- Au<sub>4</sub>Cu<sub>3</sub>In in I4/mmm: PET-OMAD-S (machine-learned potential) (remark: without LO-TO splitting) top optical phonon 187 cm⁻¹
- Cl in Cmce, under an applied pressure of 1.5 GPa: DFT (LDA) (remark: without LO-TO splitting) top optical phonon 436 cm⁻¹ [observed: Cl (Cmce) at ambient pressure: highest zone-centre phonon 540 cm⁻¹ (15 K, Raman spectroscopy)]
- Mn3PdNi4 in I4/mmm: SevenNet-0 (machine-learned potential) (remark: doubtful: it relaxed to a cell whose proportions differ from the given one's by over 8%; without LO-TO splitting) top optical phonon 271 cm⁻¹
- Ru<sub>7</sub>Ag in Fmm2: PET-OMat-S (machine-learned potential) (remark: without LO-TO splitting) top optical phonon 255 cm⁻¹